Computed values

compound & symmetry & case & theory & remark & result & lab value \\
\hline
HfMoC$_2$ & P4/mmm & - & MACE-MPA-0 (machine-learned potential) & - & formation energy from the elements -0.41 eV/atom & - \\
marcasite-type RuTe2 & Pnnm & +3.6% uniaxial strain along [100] & PET-MAD-S 1.6 (machine-learned potential) & - & atomic volume 23.5 Å³ per atom & unstrained RuTe2 (Pnnm): volume = 22.66 Å³/atom (diffraction) \\
ordered Sn$_{0.75}$Ge$_{0.25}$O$_2$ & C2/m & under uniaxial strain of -4.5% in the [100] direction & rigid-ion Morse (force field) & - & atomic volume 11.1 Å³ per atom & - \\
ordered PbS$_{0.5}$Se$_{0.5}$ & P4/nmm & - & PBEsol & - & atomic volume 26.9 Å³ per atom & - \\
CuInCl4 & Cmmm & at 6 GPa & HSE06 & - & calculated electronic band gap 1.85 eV & - \\
Cs$_2$TlMnCl$_6$ & Fm$\bar{3}$m & - & vdW-DF-C09 & - & magnetic moment 0.40 Bohr magnetons per atom & - \\
PbSi$_4$C$_3$Ge$_2$ & P3m1 & - & rVV10 & - & cell parameter a 3.201 Å; c-axis lattice parameter 17.82 Å; calculated density 5.261 g/cc; average nearest-neighbour interatomic distance 2.124 Å & - \\
ZrSnSe$_4$ & I$\bar{4}$ & ε$_{biax}$ = +1.5% in the (110) plane & HSE06@PBE & - & calculated electronic band gap 1.67 eV & - \\
hexagonal La$_2$O$_3$ & - & ε$_{biax}$ = -1.5% in the (11$\bar{2}$0) plane & r²SCAN & - & electron band mass 1.25 m_0 & - \\
NiCd$_2$Al & Pm & - & WC & - & density of electronic states g(E) within roughly 0.2 eV on either side of the Fermi level 0.418 states/eV per atom & - \\
zincblende ZnS & - & uniaxial strain ∥ [001]: +1.6%, transverse dimensions constant & SCAN & - & electron band mass 0.18 m_0 & unstrained ZnS (cubic, F-43m): electron mass = 0.34 m_e \\
HfS$_2$ & Fd$\bar{3}$m & ε$_{biax}$ = +1% in the (111) plane & PET-MAD-S 1.6+D3(BJ) (machine-learned potential) & - & E(ε) − E(0) 1.615 meV/atom; average in-plane stress (tensile positive) 1.113 GPa & - \\
rocksalt YAs & Fm$\bar{3}$m & - & PBE & - & atomic volume 24.7 Å³ per atom & volume = 24.21 Å³/atom (diffraction) \\
NbSn2Te6 & C2/m & - & PET-OMat-S (machine-learned potential) & - & formation energy from the elements -0.20 eV/atom & - \\
Nb$_3$VO$_8$ & C2/m & - & SevenNet-l3i5 (machine-learned potential) & - & atomic volume 12.2 Å³ per atom & - \\
Cs$_2$RbGe$_3$I$_9$ & P$\bar{3}$m1 & - & PET-OMAD-S (machine-learned potential) & - & G$_{Hill}$ 12.25 GPa; E$_{Hill}$ 30.26 GPa; C$_{11}$ 34.46 GPa; C$_{12}$ 8.95 GPa; C$_{13}$ 13.67 GPa; C$_{33}$ 30.00 GPa & - \\
Ru$_3$Co$_5$ & Pmm2 & - & LDA & - & atomic volume 11.0 Å³ per atom & - \\
SiO2 & C2221 & +1% uniaxial strain along [001] & LAK & - & calculated electronic band gap 6.01 eV & unstrained SiO2 (α-quartz, P3121): band gap = 8.9 eV \\
Pd$_5$In$_3$ & Pbam & - & WC & - & density of electronic states g(E) within roughly 0.4 eV on either side of the Fermi level 0.347 states/eV per atom & - \\
LaRh$_3$Ga$_2$ & P6/mmm & ε$_{biax}$ = -1% in the (0001) plane & PBEsol & doubtful: the k-mesh, or the interpolation on it, may be too coarse & density of electronic states g(E) within roughly 0.2 eV on either side of the Fermi level 0.607 states/eV per atom & - \\
CuAu-ordered In$_{0.5}$Ga$_{0.5}$Sb & P$\bar{4}$m2 & - & SevenNet-0 (machine-learned potential) & - & atomic volume 33.3 Å³ per atom & - \\
ZrWO$_5$ & Pm & ε$_{biax}$ = -3% in the (100) plane & HSE06@PBE & - & calculated direct gap E$_g$,dir 4.019 eV & - \\
Sc$_5$AlN$_6$ & C2/m & under uniaxial strain of -1% in the [100] direction & SevenNet-0+D3(BJ) (machine-learned potential) & - & atomic volume 10.6 Å³ per atom & - \\
Zn$_2$Cd$_2$SeTe$_3$ & C2 & - & PBEsol & - & softest optical mode frequency at q = 0 (negative if unstable) 42.21 cm^-1 & - \\
Li$_3$LaBi$_2$ & P$\bar{3}$m1 & ε$_{biax}$ = +1% in the (0001) plane & PBEsol & - & cell parameter a 4.734 Å; c-axis lattice parameter 7.416 Å; calculated density 6.666 g/cc; average nearest-neighbour interatomic distance 2.931 Å; shortest La–neighbor distance in the first coordination shell 3.317 Å; maximum first-shell bond length around lanthanum 3.785 Å & unstrained Li3LaBi2 (P-3m1): a = 4.701, c = 7.543 Å (200 K, diffraction) \\
anhydrite (CaSO$_4$) & - & -4.5% (010) biaxial strain, out-of-plane dimension fixed & LDA & - & calculated electronic band gap 6.53 eV & - \\
B3 MgSe & - & - & LDA & - & static ε$_r$ 7.2 & - \\
Mn$_6$FeNi$_7$ & P4/mmm & - & WC & - & magnetic moment 2.13 Bohr magnetons per atom & - \\
Y$_2$GaBN$_4$ & P3m1 & P = 3 GPa & PBE & - & atomic volume 13.6 Å³ per atom & - \\
CuGaO$_2$ & Cmc2$_1$ & P = 7.5 GPa & PBEsol & - & atomic volume 10.8 Å³ per atom & CuGaO2 (R-3m) at ambient pressure: volume = 11.32 Å³/atom (diffraction) \\
γ-Si$_3$N$_4$ & - & - & PET-OMat-S+D3(BJ) (machine-learned potential) & - & ΔE (vs. P63/m phase) 85.22 meV/atom & - \\
MoSiC$_2$ & P6$_3$mc & - & r2SCAN+rVV10+SOC & - & formation energy from the elements 0.23 eV/atom & - \\